Computed values

Crystal & Space group & System & Method & Remark & ω_max(Γ) [1/cm] & measured \\
\hline
stannite Cu2HgSiTe4 & I-42m & - & WC & without LO-TO splitting & 349 & - \\
Sc3Rh2 & P-3m1 & - & PBEsol & without LO-TO splitting & 237 & - \\
Au₃In₂As₅ & #160 & - & MACE-MPA-0 (machine-learned potential) & without LO-TO splitting & 185 & - \\
ordered GaP₀.₄As₀.₄Sb₀.₂ & #160 & - & r²SCAN & without LO-TO splitting & 371 & - \\
CuAgBa₂ & #160 & ε_biax = -3% in the (11-20) plane, all other strains zero & PBEsol & without LO-TO splitting & 171 & - \\
Rb₃ClBr₂ & #164 & using the Cs₃ClBr₂ cell parameters & HSE06 & without LO-TO splitting & 108 & - \\
Mo₅V₃ & #123 & pressurized to 8 GPa & PET-OMat-S (machine-learned potential) & without LO-TO splitting & 310 & - \\
InGeSbSe₄ & #160 & sheared by +6.75% between the [11-20] and [0001] axes & r²SCAN+rVV10 & without LO-TO splitting & 220 & - \\
In₃AuBa₂ & #8 & -3% isotropic strain within the (001) plane & PBEsol & without LO-TO splitting & 150 & - \\
RuYKH₆ & #216 & - & PBE0 & without LO-TO splitting & 1823 & - \\
Al₂Mg₂S₃Te₂ & #164 & -1.6% isotropic strain within the (0001) plane & rVV10 & without LO-TO splitting & 545 & - \\
FeV₅ & #123 & - & r²SCAN & without LO-TO splitting & 325 & - \\
PdV₅ & #65 & using the Nb₅Pd cell parameters & r²SCAN & doubtful; without LO-TO splitting & 178 & - \\
Ga₂In₅P₅As₂ & #160 & - & HSE06 & without LO-TO splitting & 371 & - \\
InAl5As3Sb3 & P3m1 & -1.5% biaxial strain in the (11-20) plane & HSE06 & without LO-TO splitting & 385 & - \\
SnHf₂ & #65 & - & PET-OMat-S (machine-learned potential) & without LO-TO splitting & 168 & - \\
PdMo₂Hf₃ & #123 & - & PBEsol & without LO-TO splitting & 197 & - \\
Sc2O3 & R-3 & - & r²SCAN & without LO-TO splitting & 656 & Sc2O3 (Ia-3): highest zone-centre phonon 669 cm⁻¹ (powder, Raman) \\
In2Se & P-3m1 & -1.5% biaxial strain in the (11-20) plane & HSE06 & without LO-TO splitting & 122 & - \\
β-Sn & I41/amd & +0.5% uniaxial strain along [100] & PBEsol & without LO-TO splitting & 134 & Sn (β-Sn, I41/amd): highest zone-centre phonon 126.6 cm⁻¹ (Γ5 mode, zero-pressure value of fit to pressure data, Raman spectroscopy) \\
CaP2O6 & C2/m & - & PBEsol & without LO-TO splitting & 1246 & - \\
AlMoTi₂ & #40 & - & PBEsol & without LO-TO splitting & 339 & - \\
WNb & #227 & - & optPBE-vdW & without LO-TO splitting & 244 & - \\
AlNaTe₂ & #164 & - & BEEF-vdW & without LO-TO splitting & 307 & - \\
Cu₃InY₂O₆ & #12 & - & r²SCAN & without LO-TO splitting & 673 & - \\
Cs₂H₂S & #139 & - & PBEsol & without LO-TO splitting & 4042 & - \\
Z phase (CrTaN) & - & - & PBEsol & without LO-TO splitting & 592 & - \\
SnTiS₄ & #17 & - & PET-MAD-S 1.6 (machine-learned potential) & without LO-TO splitting & 418 & - \\
BiCa₄Te₂Br & #139 & - & GAM & without LO-TO splitting & 157 & - \\
TaCaBa₂S₆ & #12 & - & MACE-MPA-0 (machine-learned potential) & without LO-TO splitting & 385 & - \\
AlPtSr & #189 & - & HSE06 & without LO-TO splitting & 311 & - \\
ScSi2 & P6/mmm & - & PBEsol+U & without LO-TO splitting & 454 & - \\